Simulation summary

r2SCAN+SOC predicts that Pt$_{7}$Ga [#225] has a volume of 15.1 Å³ per atom. GFN1-xTB (tight binding) gives ZrMoS$_{4}$ [#59] ([100] axis strained uniaxially by +3.6%) (remark: doubtful: it relaxed to a cell whose proportions differ from the given one's by over 8%) a volume of 19.8 Å³ per atom. hybrid DFT (HSE06) predicts that Y$_{2}$CoNiSe$_{6}$ [#148] has a calculated band gap of 0.00 eV. Measurements on Cu2SnTe3 (Imm2) find a = 4.274, b = 12.833 Å (powder XRD, on the paper's own axes). Measurements on Cu2SnTe3 (tetragonal) at ambient pressure find a density of 6.27 g/cm³ (calculated from X-ray cell). DFT (r2SCAN) predicts that Cu$_{2}$SnTe$_{3}$ [#44] (at 1.5 GPa) has a lattice constant a of 4.323 Å, a lattice constant b of 12.87 Å, a lattice constant c of 6.024 Å, a density of 6.229 g/cm³, a mean distance to the nearest neighbour of 2.585 Å and a shortest distance from Te to its first shell of neighbours of 2.546 Å.